{"formula": "CaMg(AsO4)(OH)", "sg": "P212121", "case": "temperature: 300, mass of: Mg, mass: 65.4", "xc": "Boltzmann equation in the hybrid HSE06, with Mg's mass set to 65.4", "average κ_L at 300 K (HSE06 BTE, one element's mass modified) [W m-1 K-1]": 2.43, "largest eigenvalue of the κ_l tensor at 300 K (Peierls–Boltzmann equation, HSE06, mass of one species rescaled) [W m-1 K-1]": 2.72, "HSE06 Boltzmann-transport lattice thermal conductivity κ_l along the poorest-conducting direction at 300 K after mass substitution on one element [W m-1 K-1]": 2.14, "κ_L,max/κ_L,min at 300 K (HSE06 phonon BTE, mass of one element altered)": 1.27, "average κ_L without isotope scattering at 300 K (HSE06 BTE, one element's mass modified) [W m-1 K-1]": 2.45, "mean relative phonon linewidth at 300 K (BTE, HSE06, one element's mass changed) [%]": 2.90}
{"formula": "Y3CBi", "sg": "Pm-3m", "xc": "r2SCAN", "magnetic moment [μB per atom]": 0.00}
{"formula": "ZrLa4ON4", "sg": "R-3m", "case": "spin-paired calculation", "xc": "r2SCAN", "bulk modulus K [GPa]": 150}
{"formula": "alpha-WC", "xc": "r2SCAN", "V/N [Å³ per atom]": 10.4, "experiment": "volume 10.38 Å³/atom (diffraction)"}
{"formula": "IrFe7", "sg": "Im-3m", "xc": "r2SCAN+DMFT at 600 K with a fixed double counting, paramagnetic, from the conductivity under 0.5 eV", "plasma energy ħω_p from σ_1(ω) below 0.5 eV in dynamical mean-field theory [eV]": 5.41}
{"formula": "BaSr3O4", "sg": "Pm-3m", "xc": "r2SCAN+rVV10", "V/N [Å³ per atom]": 18.1}
{"formula": "chalcopyrite CuGaS2", "sg": "I-42d", "case": "(102) surface", "xc": "r2SCAN+rVV10", "surface formation energy [J m⁻²]": 0.77}
{"formula": "K4Hf5O12", "sg": "P-3m1", "case": "temperature: 300, mass of: K, mass: 132.9", "xc": "Boltzmann equation in r2SCAN, with K's mass set to 132.9", "Tr(κ_ph)/3 at T = 300 K from the phonon Boltzmann equation at the r2SCAN level, with one atomic species assigned a different mass [W m-1 K-1]": 3.17, "largest eigenvalue of κ_lat (r2SCAN, phonon BTE, T = 300 K, one element's mass altered) [W m-1 K-1]": 3.67, "r2SCAN BTE phonon thermal conductivity κ_ph in the direction of poorest heat conduction at 300 K, with one element assigned a different mass [W m-1 K-1]": 2.18, "κ_lat anisotropy ratio (max/min) at 300 K from the r2SCAN phonon BTE with mass substitution on a single element": 1.68, "r2SCAN BTE isotope-pure κ_ph at T = 300 K, averaged over directions, with one element assigned a different mass [W m-1 K-1]": 3.19, "mean fractional linewidth ⟨Γ/ω⟩ at T = 300 K from the phonon BTE (r2SCAN, one element assigned a different mass) [%]": 2.78}
{"formula": "FeSi-type RuSi", "sg": "P213", "xc": "r2SCAN0", "static dielectric constant": 31.3}
{"formula": "Cu2CdSiS4", "sg": "Pmn21", "xc": "r2SCAN", "ε_elec from r2SCAN": 6.75}
{"formula": "Cd4RbAs3", "sg": "R-3m", "xc": "G₀W₀@r2SCAN", "band narrowing at E_F from r2SCAN to G0W0 [%]": -14, "occupied band width W_occ (G0W0 starting from r²SCAN) [eV]": 5.63, "Z(E_F) from r2SCAN-based G0W0": 0.718}
{"formula": "(100)-oriented filled skutterudite Fe4SrSb12 surface", "xc": "r2SCAN", "surface formation energy [J m⁻²]": 0.69}
{"formula": "(131)-oriented ZnMg3Li surface", "sg": "Cmcm", "xc": "r2SCAN", "surface formation energy [J m⁻²]": 0.84}
{"formula": "YLa3O6", "sg": "R-3", "xc": "r2SCAN with independent particles and HSE06's gap", "Abbe number (ν_d)": 39.8, "polarization anisotropy of the absorption onset [eV]": 0.25, "independent-particle electronic dielectric constant": 3.73, "theoretical maximum solar cell efficiency for a film 500 nm thick [%]": 0.0, "abs. coeff. (589 nm) [per μm]": 0.00}
{"formula": "Fe4Ti2O9", "sg": "Cc", "xc": "r2SCAN+U", "formation energy per atom [eV/atom]": -2.27}
{"formula": "MgV2O5", "sg": "Cmcm", "xc": "PBE0", "magnetic moment [μB per atom]": 0.00}
{"formula": "(331)-oriented L21 AlCu2Sc surface", "xc": "r2SCAN", "surface formation energy [J m⁻²]": 1.66}
{"formula": "KNa2Sb", "sg": "Fm-3m", "xc": "r2SCAN", "magnetic moment [μB per atom]": 0.00}
{"formula": "Rh2Ni", "sg": "Immm", "xc": "r2SCAN", "maximum local magnetic moment [μ_B]": 0.82, "magnetisation μ_0M [T]": 0.51, "magnitude of the spin polarization at the Fermi level [%]": 21, "min(E_non-FM) − E_FM [meV per magnetic atom]": 6}
{"formula": "Y3BiO7", "sg": "Cmcm", "xc": "HSE06", "calculated lowest direct bandgap [eV]": 3.12}
{"formula": "MgLa3O", "sg": "Pm-3m", "xc": "r2SCAN+rVV10", "bulk modulus K [GPa]": 60}
{"formula": "Co2FeTb2", "sg": "Cmce", "xc": "r2SCAN", "remark": "4f moments left out", "magnetic moment [μB per atom]": 0.00}
{"formula": "tetragonal LaVO4", "sg": "I41/amd", "xc": "AMSET without the carriers' screening of phonons (r2SCAN's bands fitted to HSE06's, with spin-orbit coupling)", "POP share of the total electron scattering rate at 900 K (pure crystal) [%]": 100, "AMSET peak σS² along the most favourable axis divided by σS² along the least favourable axis at equal n-type doping and 900 K": 1.2, "maximum n-type power factor along the best axis at 900 K (AMSET) [μW/(cm K²)]": 2.2, "σ (AMSET, n_e = 10¹⁹ cm⁻³, T = 900 K) [S/cm]": 2, "electron mobility at n = 10¹⁹ cm⁻³ and 900 K (AMSET) [cm²/(V s)]": 2}
{"formula": "Al2SrSiO3N2", "sg": "P212121", "xc": "r2SCAN", "formation energy per atom [eV/atom]": -2.55}